Calculated properties

| Formula | Symmetry | Functional | Volume [Å³/atom] | measured |
|---|---|---|---|---|
| PbGa2I6 | R3 | HSE06 | 49 | - |
| Ag<sub>2</sub>HgSe<sub>2</sub> | C2/m, no. 12 | r²SCAN+rVV10 | 25 | - |
| scheelite-type EuMoO<sub>4</sub> | - | r²SCANh | 14 | - |
| Tb<sub>2</sub>H<sub>4</sub>Se | R-3m, no. 166 | r2SCAN | 13 | - |
| GeIBr | R-3m, no. 166 | HSE06+D3 | 31 | - |
| CrSe<sub>2</sub> | P-3m1, no. 164 | r²SCAN+rVV10 | 20 | - |
| Nb<sub>2</sub>Te<sub>2</sub>Se | C2/m, no. 12 | LDA | 22 | - |
| CaCe<sub>2</sub>ThN<sub>4</sub> | Cmmm, no. 65 | r2SCAN | 17 | - |
| Rb<sub>4</sub>Ni<sub>3</sub>F<sub>10</sub> | I4/mmm, no. 139 | r²SCAN+U | 15 | - |
| CeZnGe | P6<sub>3</sub>/mmc, no. 194 | r2SCAN | 22 | - |
| Mg<sub>3</sub>SeS<sub>2</sub> | Cc, no. 9 | r2SCAN | 24 | - |
| SrLaFeRuO6 | Pc | r2SCAN | 12 | - |
| Y<sub>3</sub>O<sub>4</sub>Cl | Cmcm, no. 63 | r2SCAN | 17 | - |
| Zr<sub>2</sub>Nb<sub>2</sub>C<sub>3</sub> | R-3m, no. 166 | r²SCAN+rVV10 | 13 | - |
| CdPb2Sb2 | R-3m | r²SCAN+rVV10 | 30 | - |
| scheelite-type LuAsO<sub>4</sub> | - | r2SCAN | 11 | LuAsO4 (I41/amd): volume 12.53 Å³/atom (diffraction) |
| Co<sub>5</sub>Os<sub>3</sub> | Cmmm, no. 65 | r2SCAN | 12 | - |
| AlTaO<sub>4</sub> | C2/m, no. 12 | r2SCAN | 12 | volume 11.73 Å³/atom (diffraction) |
| Hf<sub>2</sub>CO | R-3m, no. 166 | r2SCAN | 12 | - |
| CuCd2BSe4 | I-4 | HSE06 | 22 | - |
| BaPbO<sub>3</sub> | Imma, no. 74 | r²SCAN0 | 15 | volume 15.44 Å³/atom (diffraction) |
| LuNi2O4 | Fd-3m | r2SCAN | 11 | - |
| CaMn3Al9 | C2/m | r2SCAN | 16 | - |
| HfGeTe<sub>3</sub> | Pnma, no. 62 | r2SCAN | 33 | - |
| Ca5Bi3O | I4/mcm | HSE06 | 29 | - |
| B20 CoGe | - | r2SCAN | 12 | - |
| Mg2In2S5 | P-3m1 | r2SCAN | 23 | - |
| CsHgTl | C2/m | r2SCAN | 41 | - |
| ReTe2 | P-1 | r²SCAN+rVV10 | 26 | - |
| Ca<sub>3</sub>In<sub>2</sub>O<sub>6</sub> | Pmc2<sub>1</sub>, no. 26 | HSE06 | 13 | - |
| 1T-PdTe<sub>2</sub> | - | optB86b-vdW | 25 | volume 23.90 Å³/atom (113 K, diffraction) |
| Cu<sub>2</sub>ZnSiTeSe<sub>3</sub> | Cm, no. 8 | r2SCAN | 22 | - |